Calculated properties

| compound | symmetry | system | theory | remark | E_vac − E_CBM [eV] | measured |
|---|---|---|---|---|---|---|
| GeS | - | sheet | GGA-PBE | - | 3.3 | - |
| BiSbTe3 | C2/m | freestanding sheet, 1-layer-thick film | HSE06@PBE | - | 4.0 | - |
| SnGeTe2 | Cm | (010) surface plane, 8.6 Å thin film | r²SCAN | - | 3.9 | - |
| MgO | Fm-3m | (110) surface, 4.5 Å film | GGA-PBEsol | - | 3.2 | MgO (Fm-3m): electron affinity = 1.2 eV |
| CaMg2I6 | - | neutral Mg-site vacancy (V_Mg) in a sheet, 27-atom host supercell | GGA-PBEsol | doubtful | 4.6 | - |
| BAs (boron arsenide) | P63/mmc | freestanding sheet, 4 layers thick | r²SCAN | - | 5.0 | - |
| 3R-tungsten disulphide | R3m | freestanding sheet, 2 layers thick | HSE06@PBE | doubtful | 3.6 | - |
| tetragonal silicon disulfide | I-42d | (110) surface plane, 14.0 Å thin film | MS2 | - | 4.2 | - |
| Na4SnS4 (sodium tetrathiostannate) | P-421c | (001) surface plane, 3.5 Å thin film | HSE06@PBE | - | 3.3 | - |
| Ge2IBr3 | - | freestanding sheet | GGA-PBEsol | - | 4.1 | - |
| rock-salt PbTe | Fm-3m | (001) surface, 16.4 Å film | LDA | - | 4.2 | PbTe (Fm-3m): electron affinity = 4.6 eV (photoemission) |
| MgHgS2 | R3m | (11-20) surface plane, 4.1 Å thin film | GGA-PBE | - | 3.6 | - |
| B1 sodium bromide | - | (110) surface plane, 4.2 Å thin film | LDA | - | 2.5 | NaBr (Fm-3m): electron affinity = 0.4 eV (experimental parameter quoted from the review by Poole et al.) |
| wurtzite cadmium(II) oxide | - | (10-10) surface plane, 9.3 Å thin film | GGA-PBE | - | 5.1 | - |
| SnSSe | - | freestanding sheet | r²SCAN | doubtful | 5.4 | - |
| MoSSe | P63mc | freestanding sheet, 3 layers thick | LDA | doubtful | 5.8 | - |
| InGa4P3As2 | Cm | (010) surface plane, 4.0 Å thin film | HSE06@PBE | - | 3.4 | - |
| brucite H2MgO2 | P-3m1 | freestanding sheet, 1-layer-thick film | TPSS | - | 1.0 | - |
| CaCdGeP2 | P63mc | (11-20) surface plane, 5.9 Å thin film | GGA-PBEsol | - | 4.6 | - |
| LiF | Fm-3m | (001) surface, 4.0 Å film | rSCAN | - | 0.5 | LiF (Fm-3m): electron affinity = 1 eV (nanostructure, 15 nm nanocrystalline film on Si(001), not epitaxial, (e) |
| LiBGeO4 | I-4 | (100) surface plane, 11.4 Å thin film | r²SCAN | - | 3.6 | - |
| Sn2AsBr | Pmn21 | freestanding sheet, 1-layer-thick film | SCAN | - | 4.6 | - |
| FeS2 (iron disulphide) | - | thin (001)-oriented layer, t ≈ 8 Å, outermost S atoms replaced with Se | HSEsol | - | 4.0 | - |
| theta-aluminium oxide | - | (001) surface plane, 22.0 Å thin film | HSE06@PBE | - | 3.3 | Al2O3 (phase not stated): electron affinity = 1 eV |
| PtS2 | P-3m1 | sheet, 3 layers | GGA-PBE | - | 4.8 | - |
| diamond cubic Si | Fd-3m | (001) surface, 8.2 Å film, hydrogen-capped | GGA-PBEsol | - | 3.8 | - |
| SnO (stannous oxide) | Pbcm | freestanding sheet, 2 layers thick | HSE06@PBE | - | 2.9 | SnO (P4/nmm): electron affinity = 3.8 eV (printed film about 4 nm thick, UPS) |
| BaPbS2 | R-3m | (11-20) surface plane, 6.5 Å thin film | GGA-PBE | - | 2.9 | - |
| 4H-CdI2 | P63mc | sheet, 2 layers | PBEsol+D3(BJ) | - | 4.0 | - |
| ZnAl2P2I2 | - | sheet | optB88-vdW | doubtful | 3.5 | - |
| LaBiO2I2 | P4mm | sheet, 2 layers | PBE+D3(BJ) | doubtful | 5.1 | - |
| In2GaS3 | - | freestanding sheet | LDA | - | 4.4 | - |